GeH₄ (monogermane) in I4̄3m, at a pressure of 1 GPa
functional: optB88-vdW
cell volume per atom: 12.4 Å³ per atom

NaHF2 in R-3m
functional: PBEsol
cell volume per atom: 12.1 Å³ per atom
measured: volume = 11.98 Å³/atom (diffraction)

AuAlSnSe₄ in I4̄
functional: PET-MAD-S 1.6 (machine-learned potential)
cell volume per atom: 26.8 Å³ per atom

La₂Ni₂Au₃ in C2/m
functional: r2SCAN
cell volume per atom: 20.0 Å³ per atom

Ta₂PtSiGe in I4/m
functional: PET-OMat-S (machine-learned potential)
cell volume per atom: 15.8 Å³ per atom

ScHfCoNi in F-43m
functional: PBEsol
cell volume per atom: 15.1 Å³ per atom

TaWV₂S₈ in Pmm2, alternating spin-up and spin-down (010) planes
functional: r2SCAN+D3(BJ)
cell volume per atom: 18.1 Å³ per atom

MgSnBi₂ in Pmmn
functional: MACE-MPA-0 (machine-learned potential)
cell volume per atom: 29.5 Å³ per atom

MnFePd₂Ni₄ in P4/mmm, (001) biaxial strain, ε = -0.5%
functional: PBEsol
cell volume per atom: 11.9 Å³ per atom

Ba₂PdNiSb₂ in P6̄m2, (0001) biaxial strain, ε = -1.2%
functional: PBEsol
cell volume per atom: 27.7 Å³ per atom

Sc₄CoAu₂Ga in R3̄m
functional: PBEsol
cell volume per atom: 17.8 Å³ per atom

La4CuAg2In in R-3m
functional: r2SCAN
cell volume per atom: 27.6 Å³ per atom